Q: What does SevenNet-l3i5 (machine-learned potential) give for Ga$_2$PtAgTi$_2$ (P-6m2)?
A: The lowest zone-centre optic mode frequency (negative when imaginary) is 62.68 cm-1.

Task: estimate the DFT-PBEsol result for Sr$_4$SeS$_5$ (Cm).
Answer: lowest zone-centre optic mode frequency (negative when imaginary) 52.13 cm-1, relative permittivity ε$_r$ (electronic contribution, averaged over directions) 7.266 and orientationally averaged refractive index in the long-wavelength limit 2.696

Task: estimate the DFT-r2SCAN result for AuCuRb$_2$C$_4$ (Pmmm).
Answer: atomic volume 26 Å3/atom

Q: What does DFT (LDA) give for InAuPt$_2$ (P4/mmm)?
A: The density of states N(E) averaged over approximately E$_F$ ± 0.2 eV is 0.173 states/eV per atom and the average Fermi velocity is 5.117 10⁵ m/s.

Q: What does DFT-PBEsol give for Al3BN4 (P-43m) (-0.5% biaxial strain in the (110) plane)?
A: The atomic volume is 9 Å3/atom.

Q: What does DSH give for BaSn2Te3 (P-3m1)?
A: The calculated bandgap is 1.1 eV.

Task: estimate the PET-MAD-S 1.6 (machine-learned potential) result for SnPb$_3$S$_4$ (R-3m) (remark: without LO-TO splitting).
Answer: ω$_{max}$(Γ) 244 cm-1

Q: What does MACE-MPA-0 (machine-learned potential) give for GaZnAsS (R3m) (+0.75% (0001) biaxial strain)?
A: The atomic volume is 22 Å3/atom.

Q: What does DFT-PBEsol give for NiMn$_3$N (P-4m2)?
A: The bulk modulus K is 170 GPa.

Task: estimate the rVV10 result for TiSc$_2$N$_3$ (I4/mmm) (remark: doubtful: it includes the strain energy of another functional's geometry).
Answer: enthalpy of formation -1.9 eV/atom

Task: estimate the DFT-HSE06 result for W4VN5 (P-6m2).
Answer: calculated bandgap 0.0 eV

Q: What does DFT-PBEsol give for SnPdSc (F-43m)?
A: The single-crystal elastic constant C44 is 32.92 GPa, the Poisson's ratio (Voigt–Reuss–Hill average) is 0.350, the aggregate compressional wave velocity V$_P$ is 4.625 km s⁻¹, the transverse sound velocity v$_t$ of the polycrystalline aggregate is 2.219 km s⁻¹ and the elastic Debye temperature θ$_D$ is 268.9 K.

Task: estimate the WC result for Cd$_3$Mg$_3$Se$_5$Te (P3m1) (ε_[0001] = -2.4%, uniaxial).
Answer: calculated bandgap 0.5 eV

Q: What does DFT-PBEsol give for Y$_3$MgC (Pm-3m) (ε_[110] = +1%, uniaxial) (remark: without LO-TO splitting)?
A: The ω$_{max}$(Γ) is 270 cm-1.

Q: What does DFT-PBEsol give for GaCuAg (Cc)?
A: The atomic volume is 14 Å3/atom.

Q: What does optB88-vdW give for MoLi$_3$S$_3$F$_3$ (R3)?
A: The atomic volume is 15 Å3/atom.

Q: What does DFT-HSE06 give for SnNbTiHf (P4mm)?
A: The atomic volume is 19 Å3/atom.

Q: What does DFT-PBEsol give for Pt2Ni3 (R-3m)?
A: The calculated bandgap is 0.0 eV.

Task: estimate the OFR2 result for CuV$_2$S$_4$ (Imm2).
Answer: density of states N(E) averaged over approximately E$_F$ ± 0.2 eV 0.695 states/eV per atom

Q: What does r2SCAN+D3(BJ) give for TaHf$_3$S$_6$Te$_2$ (C2/m)?
A: The atomic volume is 24 Å3/atom.

Q: What does HSE12s give for Sr$_4$GeS$_5$ (I4) (external pressure of 1 GPa)?
A: The atomic volume is 26 Å3/atom.

Q: What does BEEF-vdW give for GaHg$_2$AgTe$_4$ (I-42m) (biaxially strained by +2.4% in the (001) plane, cell otherwise fixed)?
A: The energy relative to the unstrained structure is 8.003 meV atom⁻¹ and the average in-plane normal stress (+ tensile, − compressive) is 1.464 GPa.

Q: What does DFT-r2SCAN give for MgCd2Se2Te (Cm)?
A: The atomic volume is 30 Å3/atom.

Task: estimate the vdW-DF-cx result for ZnWO4 (C2/c).
Answer: atomic volume 12 Å3/atom
As measured, ZnWO4 (P2/c) has a volume of 11.07 Å³/atom (293 K, diffraction).

Task: estimate the EAM (force field) result for ZrPd (P4/nmm) (remark: doubtful: it relaxed to a cell whose proportions differ from the given one's by over 8%).
Answer: G$_{Hill}$ 27.48 GPa, VRH Young's modulus 77.44 GPa, single-crystal elastic constant C11 147.0 GPa, single-crystal elastic constant C12 135.4 GPa, single-crystal elastic constant C13 139.3 GPa and single-crystal elastic constant C33 159.6 GPa

Q: What does r2SCAN+D3(BJ) give for ilmenite-type MgGeO$_3$ (ε_[0001] = -1%, uniaxial)?
A: The calculated direct band gap is 5.048 eV.
Measurements on unstrained MgGeO3 (Pbca) find an optical gap of 5.68 eV (polycrystal, 295 K, diffuse reflectance).

Task: estimate the DFT-r2SCAN result for thortveitite (Sc2Si2O7) (C2/m) (+3% biaxial strain in the (100) plane, other dimensions held).
Answer: calculated bandgap 4.6 eV

Task: estimate the HSE03 result for Zn$_2$InNi$_2$Ca (P-3m1) (constrained to the CaNi$_2$AgZn$_2$ lattice).
Answer: density of states N(E) averaged over approximately E$_F$ ± 0.2 eV 0.330 states/eV per atom

Q: What does DD-RSH-CAM give for SnZnCs$_2$Cl$_6$ (Fm-3m)?
A: The calculated bandgap is 3.6 eV.

Task: estimate the SevenNet-l3i5 (machine-learned potential) result for wolframite WNiO$_4$ (remark: not the ground state).
Answer: atomic volume 11 Å3/atom
When it is measured, the volume is 10.65 Å³/atom (diffraction).

Task: estimate the DFT-HSE06 result for HgMgNa$_2$F$_6$ (R3) (ε_[1-100] = +1%, uniaxial).
Answer: calculated direct band gap 5.073 eV

Q: What does PBEsol+DMFT give for Co$_2$NbB$_2$ (I4/mmm)?
A: The calculated bandgap is 0.0 eV.